At the DFT-PBE level, LaAlSi (I41md) shows a length of lattice vector a of 4.324 angstrom and a unit-cell parameter c of 14.68 angstrom. Experimentally, it has a = 4.306, c = 14.664 Å (single crystal, 150 K, single-crystal X-ray diffraction).
At the r2SCAN+rVV10 level, germanium on the aluminum site in AlN (aluminum nitride) (biaxial ε∥ = -0.5% on (0001), doping level 1/18) (remark: doubtful) shows a M_tot per cell of 0.926 Bohr magnetons.
According to PBE0@PBE, a sheet of Mg2H2O3 (P-3m1) (2 layers) has a calculated energy gap of 5.00 eV.
At the PET-OMat-S (machine-learned potential) level, Cs2CdHgCl6 (Fm-3m) (remark: doubtful: the cell and its end members may not have kept one structure) shows an energy of mixing ΔE_mix (reference states: CsCdCl3 and CsHgCl3, both in space group Pm-3m) of 4.635 meV per atom.
At the PBE+D3(BJ) level, a 2D sheet of Bi1 Sb1 Se2 Te1 (P2/m) (2 ML) shows a me* of 0.10 m0.
According to DFT (LDA), a sheet of Sn3ZnO4 (Pmm2) (1 layer) (remark: doubtful) has a valence band maximum below the vacuum level of 5.16 eV.
According to DFT-PBEsol, the (110) surface of Ba2YTaO6 (Fm-3m) (11.9 Å film) has an EA of 2.74 eV.
According to rev-vdW-DF2, boron on the silicon site (site 4 of 5) in ordered Si0.5Ge0.5 (Cm) (on 1 of 15 sublattice sites) (remark: doubtful) has a substitutional energy of 0.74 eV.
At the DFT-PBE level, chlorine on the sulfur site (site 1 of 4) in Be3 Cd2 S4 Te1 (Cm) (on 1 of 12 sublattice sites) shows a DOS near EF (about ±0.4 eV) of 0.219 states/eV per atom.
According to DFT-PBEsol, the Ba1 Na1 P1 (10-10) surface (P-62m) (6.8 Å slab) has a mean nearest-neighbour distance of 2.968 angstrom, a slab thickness d between the centres of the outermost atoms of 5.634 angstrom and a smallest interatomic separation of 2.890 angstrom.
According to DFT (r2SCAN), In3 Pb1 Pd12 (Im-3m) has a V/N of 16.3 Å³/atom.
At the MACE-MPA-0 (machine-learned potential) level, Zr substituting for Nb in NbWC (P4/nmm) (1 in 8) shows a substitutional energy of -0.56 eV.
According to DFT-PBEsol, a (10-10)-oriented surface of LuS (lutetium monosulfide) (P6_3/mmc) (18.8 Å slab) has a work function of 3.72 eV.
At the DFT-PBEsol level, the C1 N1 Nb2 (11-20) surface (P3m1) (9.8 Å slab) shows a work function of 3.90 eV.
According to MACE-MPA-0 (machine-learned potential), hafnium on a lattice site in face-centered cubic protactinium (on 1 of 27 sublattice sites) has a substitutional energy of 0.22 eV.
According to DFT-PBEsol, Al2 Ga2 Ge1 O8 (C2/m) has a calculated energy gap of 2.98 eV.
At the revTPSS level, indium on the cadmium site in Cd1 F6 Sn1 (R-3) (on 1 of 4 sublattice sites) shows a calculated largest gap near EF of 3.656 eV and a calculated HOMO-LUMO gap of 0.000 eV.
According to SevenNet-l3i5 (machine-learned potential), the neutral cadmium self-interstitial in Cd1 Mg1 O4 Zn2 (P3m1) (32-atom supercell, elemental reference states) has an E_form of 2.88 eV.
At the DFT-PBE level, ordered Hf0.75Zr0.25O2 (I-42m) shows a heat of formation of -3.49 eV/atom.
According to LAK, antimony on the sulfur site (next to 3 Nb) in Nb1 S4 Sn1 (P-3m1) (25% Sb-doped) has a DOS near EF (about ±0.4 eV) of 0.322 states/eV per atom.
According to DFT (LDA), the Co1 Rh1 (110) surface (P4/mmm) (5.6 Å slab) has a magnetization M of 0.86 μ_B/atom.
At the DFT-PBE level, a neutral aluminum-on-scandium antisite defect (site 1 of 2) in Al1 In1 N6 Sc4 (Cmmm) (supercell of 24 atoms) shows a calculated largest gap near EF of 0.645 eV and a calculated HOMO-LUMO gap of 0.645 eV.
According to DFT (LDA), a sheet of LiSbO2 (P4mm) (2 layers) (remark: doubtful) has an EA of 3.70 eV.
At the DFT (r2SCAN) level, the (010) surface of příbramite (CuSbSe2) (Pnma) (10.1 Å film) shows a valence band maximum below the vacuum level of 5.09 eV. When CuSbSe2 (Pnma) is measured, the ionisation energy is 4.88 eV (hydrazine solution-processed film).
According to DFT (LDA), a (001)-oriented slab of NbC (niobium monocarbide) (t ≈ 9 Å, outermost Nb atoms replaced with In) has a DOS near EF (about ±0.2 eV) of 0.326 states/eV per atom.
At the DFT-PBEsol level, zirconium on the strontium site in CaCu5-type SrCu5 (25% Zr-doped) shows a DOS near EF (about ±0.4 eV) of 0.492 states/eV per atom.
At the DFT (r2SCAN) level, the Cu1 Ni1 Sb2 (10-10) surface (P-3m1) (10.5 Å slab) shows a mean nearest-neighbour distance of 2.529 angstrom, a slab thickness d between the centres of the outermost atoms of 9.062 angstrom and a smallest interatomic separation of 2.480 angstrom.
At the DFT (LDA) level, spinel zinc indate (remark: doubtful) shows a hole effective mass mh* harmonically averaged over directions of 1.592 m0.
At the DFT (LDA) level, chalcopyrite CuInS2 (I-42d) (remark: doubtful: it includes the strain energy of another functional's geometry) shows a heat of formation of -0.59 eV/atom. In the lab, it shows a formation enthalpy of -221.7 kJ/mol.
At the DFT-PBEsol level, the (11-20) surface of SrCaO2 (P-6m2) (6.8 Å film) shows a valence band maximum below the vacuum level of 2.22 eV.
At the DFT-PBE level, the (010) surface of AgCuS2 (P21/c) (9.3 Å film) shows a work function of 5.51 eV.
At the PBE+U level, the (010) surface of brookite TiO2 (Pbca) (9.2 Å film) (remark: doubtful: it includes the strain energy of another functional's geometry) shows a surface formation energy of 1.12 J/m^2. Experimentally, TiO2 (brookite, Pbca) has a mean surface energy of 1 J/m² (calorimetry).